C15 LaPt2 (Fd-3m); PET-MAD-S 1.6 (machine-learned potential); longitudinal speed of sound in a polycrystal 3.514 km/s; transverse speed of sound in a polycrystal 1.639 km/s; elastic Debye temperature 202.3 K [experimental value: Debye temperature = 236 K]
CsCl-type CaPd (Pm-3m); GGA-PBEsol; longitudinal speed of sound in a polycrystal 3.962 km/s; transverse speed of sound in a polycrystal 1.904 km/s; elastic Debye temperature 231.6 K
Cu4ICl3 (P-43m); GGA-PBEsol; longitudinal speed of sound in a polycrystal 3.859 km/s; transverse speed of sound in a polycrystal 1.595 km/s; elastic Debye temperature 196.8 K
NaH (Fm-3m), at 6 GPa; PET-OMAD-S (machine-learned potential); longitudinal speed of sound in a polycrystal 6.369 km/s; transverse speed of sound in a polycrystal 3.631 km/s; elastic Debye temperature 534.4 K
zinc-blende mercury selenide, at p = 6 GPa; GGA-PBEsol; longitudinal speed of sound in a polycrystal 3.243 km/s; transverse speed of sound in a polycrystal 1.026 km/s; elastic Debye temperature 116.7 K [experimental value: HgSe (F-43m) at ambient pressure: Debye temperature = 151 K (from elastic constants, 10 MHz pulse-echo elastic constants)]
ordered Ga0.5Al0.5N (R3m), biaxially strained by -0.8% in the (0001) plane; GGA-PBEsol; longitudinal speed of sound in a polycrystal 8.601 km/s; transverse speed of sound in a polycrystal 4.824 km/s; elastic Debye temperature 722.9 K
cubic tantalum carbide; PET-OMAD-S (machine-learned potential); longitudinal speed of sound in a polycrystal 5.934 km/s; transverse speed of sound in a polycrystal 3.267 km/s; elastic Debye temperature 488.4 K [experimental value: Debye temperature = 572 K (NaCl type, from elastic constants)]
ordered Al0.75Ga0.25As (P-43m); PET-OMAD-S (machine-learned potential); longitudinal speed of sound in a polycrystal 5.311 km/s; transverse speed of sound in a polycrystal 3.000 km/s; elastic Debye temperature 350.0 K
ordered ZnTe0.75Se0.25 (P-43m); GGA-PBEsol; longitudinal speed of sound in a polycrystal 3.898 km/s; transverse speed of sound in a polycrystal 2.086 km/s; elastic Debye temperature 232.6 K
CsCl-type TiRu; SevenNet-0 (machine-learned potential); longitudinal speed of sound in a polycrystal 5.775 km/s; transverse speed of sound in a polycrystal 2.468 km/s; elastic Debye temperature 339.1 K
half-Heusler lithium zinc arsenide (F-43m); GGA-PBEsol; longitudinal speed of sound in a polycrystal 4.975 km/s; transverse speed of sound in a polycrystal 3.023 km/s; elastic Debye temperature 387.0 K
B1 lithium hydride; PET-OMAD-S (machine-learned potential); longitudinal speed of sound in a polycrystal 10.18 km/s; transverse speed of sound in a polycrystal 6.668 km/s; elastic Debye temperature 1097 K [experimental value: longitudinal speed of sound = 10.05 km/s (polycrystal, 298 K, 7Li isotope, ultrasound), transverse speed of sound = 6.7 km/s (polycrystal, 298 K, 7Li isotope, shock waves), Debye temperature = 953 K (0 to 300 K, calorimetric, 7Li isotope, average over 0-300 K)]